Computed values

Formula & Symmetry & Case & Method & Remark & Formation enthalpy [eV/atom] & measured \\
\hline
Cu$_2$HgSiS$_2$TeSe & P1 & - & r2SCAN & - & -0.35 & - \\
C$_7$H$_5$BrO$_2$ & P2$_1$ & - & r²SCAN+D3(BJ) & - & -0.25 & - \\
antifluorite dimagnesium silicide & - & - & TM & - & -0.15 & formation enthalpy -67 kJ/mol \\
RuCu$_3$Al & I4mm & - & AM05 & doubtful: it includes the strain energy of another functional's geometry & 0.06 & - \\
SrY$_2$F$_8$ & P4/mmm & - & PBEsol & - & -4.06 & - \\
CuIrI6 & C2/m & - & r²SCAN+D3(BJ) & - & -0.36 & - \\
BaPd$_2$ & P6/mmm & - & PET-OMAD-S (machine-learned potential) & - & -0.37 & - \\
ZrCo$_2$Sb$_2$ & P$\bar{3}$m1 & - & RPA@r²SCAN & - & -0.25 & - \\
ScCuOTe & R$\bar{3}$m & - & r2SCAN & - & -1.77 & - \\
MnTiH$_6$ & R$\bar{3}$m & - & r2SCAN & - & 0.11 & - \\
Cd$_2$Pb & Fm$\bar{3}$m & - & vdW-DF-cx & - & 0.26 & - \\
In$_3$AlP$_4$ & R$\bar{3}$m & - & PET-OMat-S (machine-learned potential) & - & -0.06 & - \\
FrAgCu2S2 & C2/c & C2/c order & mBEEF & doubtful: it includes the strain energy of another functional's geometry & -0.62 & - \\
Li$_6$PO$_5$I & F$\bar{4}$3m & - & r2SCAN & - & -2.32 & - \\
Ru$_2$PtGa$_3$ & P4/mmm & - & RPA@r²SCAN & doubtful: it includes the strain energy of another functional's geometry & -0.47 & - \\
Ta$_3$VNi$_2$ & Fmm2 & - & HSE06 & - & -0.13 & - \\
CuZnAlO$_3$ & P3m1 & - & r²SCAN+D3(BJ) & - & -1.84 & - \\
Bi$_4$SSe$_5$ & C2/m & - & PET-OMat-S (machine-learned potential) & - & -0.30 & - \\
Hf$_3$ScBi$_2$ & P$\bar{4}$m2 & - & r2SCAN & - & -0.14 & - \\
WMoRuIr$_5$ & Pmm2 & - & mBEEF & doubtful: it includes the strain energy of another functional's geometry & -0.28 & - \\
zinc-blende mercury(II) selenide & - & - & PET-MAD-S 1.6 (machine-learned potential) & - & -0.26 & formation enthalpy -60 kJ/mol (α, 298.15 K, third-law evaluation, gas flow vapour pressure) \\
Zn3PrBi2 & P-3m1 & - & PBEsol & - & -0.19 & - \\
PbIn$_2$O$_4$ & Fd$\bar{3}$m & - & BEEF-vdW & - & -1.48 & - \\
Ba$_2$ZrTiO$_6$ & P4/mmm & - & MACE-MPA-0 (machine-learned potential) & - & -3.28 & - \\
NaCaIrH$_6$ & P4/nmm & - & r2SCAN & - & -0.64 & - \\
Cd$_2$Al$_2$S$_4$Se & P$\bar{3}$m1 & - & MS-PBEl & doubtful: it includes the strain energy of another functional's geometry & -0.76 & - \\
In$_2$Ga$_2$AlSb$_5$ & C2 & - & r2SCAN & - & -0.23 & - \\
Y3CoGaS7 & P63 & spins ferromagnetic & SOGGA & doubtful: it includes the strain energy of another functional's geometry & -1.48 & - \\
CaPt$_2$AlSn & P4/nmm & - & PBEsol & - & -0.85 & - \\
Fe$_5$Sn & Cmmm & - & r2SCAN & - & 0.09 & - \\
CoCuSb & F-43m & - & r²SCAN+rVV10 & doubtful: it includes the strain energy of another functional's geometry & 0.37 & - \\
Ni2Co3RuSi4 & Fmm2 & - & OFR2 & doubtful: it includes the strain energy of another functional's geometry & -0.40 & - \\